DFT results

PET-OMAD-S (machine-learned potential) run on orthorhombic platinum silicide finished: volume = 14.9 Å³ per atom [experiment: volume 14.95 Å³/atom (diffraction)]